{"formula": "YB", "sg": "Cmcm", "xc": "PBEsol", "density of states within about 0.2 eV of the Fermi level [states/eV per atom]": 0.663, "mean Fermi velocity [10⁵ m/s]": 4.011, "shear modulus (Hill average) [GPa]": 49.51, "Young's modulus (Hill average) [GPa]": 120.5, "Poisson's ratio (Hill average)": 0.217, "longitudinal speed of sound in a polycrystal [km/s]": 5.420}
{"formula": "YNi2Ga", "sg": "P63/mmc", "case": "-1.5% biaxial strain in the (0001) plane", "xc": "BEEF-vdW", "density of states within about 0.2 eV of the Fermi level [states/eV per atom]": 0.597, "energy relative to the unstrained cell [meV/atom]": 5.768, "mean in-plane stress, positive in tension [GPa]": -3.494}
{"formula": "MgHg2Te3", "sg": "P-3m1", "xc": "PBEsol+D3(BJ)", "density of states within about 0.2 eV of the Fermi level [states/eV per atom]": 0.536}
{"formula": "beta-MoB", "sg": "Cmcm", "case": "under uniaxial strain of -0.8% in the [010] direction", "xc": "AM05", "remark": "doubtful: the k-mesh, or the interpolation on it, may be too coarse", "density of states within about 0.2 eV of the Fermi level [states/eV per atom]": 0.453, "mean Fermi velocity [10⁵ m/s]": 5.688}
{"formula": "Ti3Cu4", "sg": "I4/mmm", "experimental value": "ordered moment 0.17 μB (single crystal, for Ti, 5 K, single-crystal neutron diffraction)", "xc": "SOGGA", "density of states within about 0.2 eV of the Fermi level [states/eV per atom]": 0.542, "spin polarisation near the Fermi level [%]": 3.36, "largest spin moment on one atom [μB]": 0.245}
{"formula": "Co3Cu", "sg": "P-6m2", "case": "(0001) biaxial strain, ε = +1.6%", "xc": "LDA", "density of states within about 0.2 eV of the Fermi level [states/eV per atom]": 0.998, "mean Fermi velocity [10⁵ m/s]": 2.709, "spin polarisation near the Fermi level [%]": -60.83, "largest spin moment on one atom [μB]": 1.572}
{"formula": "WMoPt2", "sg": "Cmmm", "xc": "optB86b-vdW+SOC", "density of states within about 0.2 eV of the Fermi level [states/eV per atom]": 0.797}
{"formula": "CoCu3", "sg": "Cmmm", "case": "cell parameters taken from CoPt3", "xc": "HISS", "density of states within about 0.2 eV of the Fermi level [states/eV per atom]": 0.240, "spin polarisation near the Fermi level [%]": -0.12, "largest spin moment on one atom [μB]": 2.013}
{"formula": "CsCl-type PdAl", "case": "under uniaxial strain of +1% in the [111] direction", "xc": "HISS", "density of states within about 0.2 eV of the Fermi level [states/eV per atom]": 0.244, "mean Fermi velocity [10⁵ m/s]": 13.42, "energy relative to the unstrained cell [meV/atom]": 0.824, "uniaxial stress, positive in tension [GPa]": 1.729}
{"formula": "InGa4P2N2Sb", "sg": "Cm", "case": "at p = 5 GPa", "xc": "PBEsol", "density of states within about 0.2 eV of the Fermi level [states/eV per atom]": 0.080}
{"formula": "Mg3InSn4", "sg": "Pmmm", "xc": "PBEsol", "density of states within about 0.2 eV of the Fermi level [states/eV per atom]": 0.443}
{"formula": "WTi2Al3", "sg": "Amm2", "case": "under uniaxial strain of -2.4% in the [001] direction", "xc": "SCAN+rVV10", "density of states within about 0.2 eV of the Fermi level [states/eV per atom]": 0.648}
{"formula": "Ti3VRh4", "sg": "I4/mmm", "xc": "HSE06", "density of states within about 0.2 eV of the Fermi level [states/eV per atom]": 0.513, "spin polarisation near the Fermi level [%]": -11.69, "largest spin moment on one atom [μB]": 2.098}
{"formula": "Hf4BP3", "sg": "Pm-3m", "case": "at p = 1.5 GPa", "xc": "HSE06", "density of states within about 0.2 eV of the Fermi level [states/eV per atom]": 0.223}
{"formula": "Ni2PdAl", "sg": "P4/mmm", "case": "cell parameters taken from PdPt2Al", "xc": "LDA", "density of states within about 0.2 eV of the Fermi level [states/eV per atom]": 1.367, "mean Fermi velocity [10⁵ m/s]": 2.013, "spin polarisation near the Fermi level [%]": -10.67, "largest spin moment on one atom [μB]": 0.088}
{"formula": "Zr2FeIr", "sg": "P4/mmm", "xc": "PBEsol", "density of states within about 0.2 eV of the Fermi level [states/eV per atom]": 0.616, "mean Fermi velocity [10⁵ m/s]": 5.337, "spin polarisation near the Fermi level [%]": 32.78, "shear modulus (Hill average) [GPa]": 56.47, "Young's modulus (Hill average) [GPa]": 153.7, "elastic constant C11 [GPa]": 251.1}
{"formula": "HfCr3Al2C2", "sg": "P3m1", "xc": "HSEsol+SOC", "density of states within about 0.2 eV of the Fermi level [states/eV per atom]": 0.280}
{"formula": "CuInSn2O6", "sg": "R3", "case": "+2% uniaxial strain along [11-20]", "xc": "OFR2", "remark": "doubtful: the average over energy may be far from the value at the Fermi level itself, and can even change the other way", "density of states within about 0.2 eV of the Fermi level [states/eV per atom]": 0.674}
{"formula": "FeCo3Pd3", "sg": "Imm2", "xc": "v2-sregTM", "density of states within about 0.2 eV of the Fermi level [states/eV per atom]": 0.680, "spin polarisation near the Fermi level [%]": -63.14, "largest spin moment on one atom [μB]": 2.901}
{"formula": "YScSb", "sg": "I4/mmm", "xc": "N12", "density of states within about 0.2 eV of the Fermi level [states/eV per atom]": 1.312, "shear modulus (Hill average) [GPa]": 48.17, "Young's modulus (Hill average) [GPa]": 119.3, "elastic constant C11 [GPa]": 112.2, "elastic constant C12 [GPa]": 58.12, "elastic constant C13 [GPa]": 45.77}
{"formula": "rock-salt ZrN", "sg": "Fm-3m", "experimental value": "shear modulus 160 GPa, Young's modulus 510 GPa (fcc), C11 471 GPa (295 K, neutron scattering), C12 88 GPa (rock salt)", "xc": "rev-vdW-DF2", "density of states within about 0.2 eV of the Fermi level [states/eV per atom]": 0.329, "mean Fermi velocity [10⁵ m/s]": 10.34, "shear modulus (Hill average) [GPa]": 156.7, "Young's modulus (Hill average) [GPa]": 391.9, "elastic constant C11 [GPa]": 564.6, "elastic constant C12 [GPa]": 109.8}
{"formula": "Co4PdPt", "sg": "Cm", "case": "cell parameters taken from Co4PdNi", "xc": "r2SCAN", "density of states within about 0.2 eV of the Fermi level [states/eV per atom]": 0.767, "spin polarisation near the Fermi level [%]": -68.10, "largest spin moment on one atom [μB]": 1.971}
{"formula": "Fe6Co", "sg": "R-3m", "case": "at p = 1.5 GPa", "xc": "PBEsol", "density of states within about 0.2 eV of the Fermi level [states/eV per atom]": 0.850, "spin polarisation near the Fermi level [%]": 35.95, "largest spin moment on one atom [μB]": 2.478}
{"formula": "Hf2WS5Te", "sg": "P3m1", "xc": "HSE06", "remark": "doubtful", "density of states within about 0.2 eV of the Fermi level [states/eV per atom]": 0.193}
{"formula": "VB4", "sg": "Immm", "xc": "PBEsol", "density of states within about 0.2 eV of the Fermi level [states/eV per atom]": 0.311}
{"formula": "CsTcF6", "sg": "R-3m", "case": "+3% biaxial strain in the (0001) plane, other dimensions held", "xc": "PBEsol", "remark": "doubtful: the average over energy may be far from the value at the Fermi level itself, and can even change the other way", "density of states within about 0.2 eV of the Fermi level [states/eV per atom]": 1.982}
{"formula": "Nb2AlC", "sg": "P63/mmc", "case": "cell parameters taken from Zr2AlC", "experimental value": "unstrained Nb2AlC (P63/mmc): shear modulus 117 GPa, Young's modulus 294 GPa (polycrystal)", "xc": "PBEsol", "density of states within about 0.2 eV of the Fermi level [states/eV per atom]": 0.479, "shear modulus (Hill average) [GPa]": 76.98, "Young's modulus (Hill average) [GPa]": 169.5, "elastic constant C11 [GPa]": 181.1, "elastic constant C12 [GPa]": 12.17, "elastic constant C13 [GPa]": 28.00}
{"formula": "MoNb9", "sg": "P4/mmm", "xc": "BEEF-vdW", "density of states within about 0.2 eV of the Fermi level [states/eV per atom]": 1.397}
{"formula": "AgAuNiSn", "sg": "P3m1", "xc": "rSCAN", "density of states within about 0.2 eV of the Fermi level [states/eV per atom]": 0.360, "mean Fermi velocity [10⁵ m/s]": 6.304}
{"formula": "EuCd2P2", "sg": "P-3m1", "xc": "LDA", "density of states within about 0.2 eV of the Fermi level [states/eV per atom]": 0.207, "spin polarisation near the Fermi level [%]": 90.42, "largest spin moment on one atom [μB]": 6.701}
{"formula": "BaCr3O4", "sg": "Cmmm", "case": "cell parameters taken from BaMn3O4", "xc": "r2SCAN", "density of states within about 0.2 eV of the Fermi level [states/eV per atom]": 0.273, "spin polarisation near the Fermi level [%]": 79.19, "largest spin moment on one atom [μB]": 3.561}
{"formula": "Hf2Ti2Al3", "sg": "P6/mmm", "xc": "SCAN+rVV10", "density of states within about 0.2 eV of the Fermi level [states/eV per atom]": 0.472}